r²SCAN run on strontium hexafluorosilicate (SrSiF6) (No. 148) finished: mean atomic volume = 11.6 Å3/atom
r2SCANh run on ordered In0.5Al0.5P (No. 26) finished: calculated energy gap = 2.29 eV [measured: In0.5Al0.5P (alloy, F-43m): smallest direct gap = 2.69 eV (film, 5 K)]
r2SCAN+rVV10 run on RaBiO2I (No. 141) finished: magnetization M = 0.00 Bohr magnetons per atom
r2SCANh run on CaCuO2Br (No. 17) finished: mean atomic volume = 19.5 Å3/atom
HSE run on zinc-blende cobalt(II) oxide finished: calculated energy gap = 2.36 eV
r²SCAN run on Co2NiZn (Pmma) finished: mass per unit volume = 8.90 g cm⁻³, signed distance to the hull of all other phases (positive above) = 91 meV atom⁻¹, cohesive energy E_c = 3.93 eV per atom, electronic DOS g(E_F) = 0.72 per eV per atom
r2SCAN+D4 run on PSBr3 (No. 62) finished: mean atomic volume = 33.8 Å3/atom
HSE run on Na2CaSb2 (No. 136) finished: calculated energy gap = 0.23 eV
HSE run on BeZrN2 (No. 122) finished: calculated energy gap = 2.96 eV
r2SCAN+rVV10 run on KNi6Sn6 (No. 166) finished: mass per unit volume = 7.06 g cm⁻³, cohesive energy E_c = 4.12 eV per atom, electronic DOS g(E_F) = 0.719 per eV per atom
r2SCAN+rVV10 run on Ba2AuN (P63/mmc) finished: formation energy = -0.69 eV per atom
r²SCAN run on B19 AuCd (Pmma), (001) surface finished: surface energy σ = 0.74 J m⁻²
r²SCAN run on TaNiP2 (No. 62) finished: ε_d of occupied Ta states = -3.76 eV
r²SCAN run on Mg7Co3O9 (No. 123) (remark: the magnetic order is undecided) finished: highest magnetic moment on any atom = 2.33 Bohr magnetons, volume magnetization μ_0M = 0.45 T, spin polarization ratio at the Fermi energy (absolute value) = 100 %, energy of the lowest non-ferromagnetic order relative to the ferromagnetic state = 0.0 meV per magnetic atom
r2SCAN+U run on RbCrZrF7 (No. 38) finished: highest magnetic moment on any atom = 3.21 Bohr magnetons, volume magnetization μ_0M = 0.00 T, energy of the lowest non-ferromagnetic order relative to the ferromagnetic state = -8 meV per magnetic atom
r2SCAN0 run on α-quartz silica (No. 154) finished: calculated smallest direct gap = 9.32 eV, mass per unit volume = 2.65 g cm⁻³, signed distance to the hull of all other phases (positive above) = -397 meV atom⁻¹ [measured: density = 2.65 g/cm³ (α-quartz (low quartz)); SiO2 (P42/mnm): optical gap = 8.75 eV (single crystal, 290 K, optical absorption threshold)]
GGA-PBEsol run on CaCdSi2O4(OH)4 (P1) finished: formation energy = -2.05 eV per atom
r²SCAN run on Tl2SnTeO6 (No. 163) finished: formation energy = -1.29 eV per atom
r²SCAN run on EuIrCu (No. 74) finished: formation energy = -0.39 eV per atom
r²SCAN run on Y3MgH4 (No. 215) finished: mass per unit volume = 3.52 g cm⁻³, signed distance to the hull of all other phases (positive above) = 232 meV atom⁻¹, cohesive energy E_c = 3.32 eV per atom, electronic DOS g(E_F) = 0.38 per eV per atom
r²SCAN run on Gd3MgRu2 (No. 123) finished: mean atomic volume = 23.1 Å3/atom
GGA-PBE run on SrDyRh2 (No. 225) finished: mass per unit volume = 8.82 g cm⁻³, signed distance to the hull of all other phases (positive above) = 180 meV atom⁻¹, electronic DOS g(E_F) = 0.44 per eV per atom
r²SCAN run on FeRh2Zn (No. 123) finished: highest magnetic moment on any atom = 3.46 Bohr magnetons, volume magnetization μ_0M = 0.00 T, spin polarization ratio at the Fermi energy (absolute value) = 0.0 %, energy of the lowest non-ferromagnetic order relative to the ferromagnetic state = -7 meV per magnetic atom
r²SCAN run on He2MnMoF6 (No. 225) finished: signed distance to the hull of all other phases (positive above) = 11 meV atom⁻¹